Computed values

CBr2Se4 (Pna21) (+0.75% uniaxial strain along [010]) was studied in rVV10 (remark: doubtful: it relaxed to a cell whose proportions differ from the given one's by over 8%), where its V/N equals 27.1 Å^3/atom. As measured, unstrained CBr2Se4 (Pna21) has a volume of 26.82 Å³/atom (diffraction).
orthorhombic AgGaO$_{2}$ (Pna2$_{1}$) (biaxially strained by +1% in the (100) plane) was studied in TM (remark: doubtful: the gap is so narrow that the bands may be inverted), where its hole effective mass (harmonic mean over directions) equals 4.662 mₑ.
Ti3Co5Al2 (P4/mmm) (-1.2% biaxial strain in the (001) plane) was studied in PBEsol, where its DOS within ~0.2 eV of E$_{F}$ equals 0.814 states/eV per atom, its spin polarization near the Fermi level equals -0.84 %, its maximum atom-resolved spin moment equals 0.793 μB, its E$_{MCA}$ (positive: easy axis, negative: easy plane) equals -0.002 meV atom⁻¹, its K$_{u}$ equals -0.028 MJ/m³ and its element-resolved orbital moment for the most magnetic element equals 0.009 μB.
cubic Pd$_{7}$Cd (Fm$\bar{3}$m) (biaxially strained by -1.2% in the (110) plane) was studied in GFN1-xTB (tight binding), where its V/N equals 15.8 Å^3/atom.
orthorhombic MgPd$_{2}$ (Pnma) was studied in HSE06, where its computed E$_{g}$ equals 0.00 eV.
Within HSE06, orthorhombic CaLaGaGe (Amm2) (at the lattice parameters of CaLaGaSi) is found to have a computed E$_{g}$ of 0.00 eV.
Within PBEsol+D3, hexagonal GaP (applied [1$\bar{1}$00]–[11$\bar{2}$0] shear of +2.25%) (remark: doubtful) is found to have an electron band mass of 0.32 mₑ. In experiments on GaP (F-43m), the electron mass is 0.25 m_e (n-type, cyclotron mass, B along [100], pulsed-field cyclotron resonance).
tetragonal LaCoSn (P4/nmm) was studied in LDA, where its elastic stiffness coefficient c$_{13}$ equals 44.51 GPa, its elastic stiffness coefficient c$_{33}$ equals 115.3 GPa, its elastic stiffness coefficient c$_{44}$ equals 5.27 GPa, its maximum atom-resolved spin moment equals 0.561 μB, its E$_{MCA}$ (positive: easy axis, negative: easy plane) equals 0.012 meV atom⁻¹ and its K$_{u}$ equals 0.087 MJ/m³.
Within revTPSS, monoclinic PdGeS$_{2}$Se (C2/m) (biaxially strained by -0.75% in the (010) plane) is found to have an electron band mass of 0.38 mₑ.
Within PBEsol, PbAs2O6 (P-31m) (at 7.5 GPa) is found to have a total (electronic + ionic) dielectric constant of 14.3.
Within r²SCAN+D3(BJ), α-O (C2/m) (at a pressure of 3 GPa) is found to have a V/N of 13.4 Å^3/atom.
hexagonal Pd$_{2}$InTe (P$\bar{6}$m2) was studied in OFR2, where its DOS within ~0.2 eV of E$_{F}$ equals 0.533 states/eV per atom and its ⟨v$_{F}$⟩ equals 5.034 10⁵ m/s.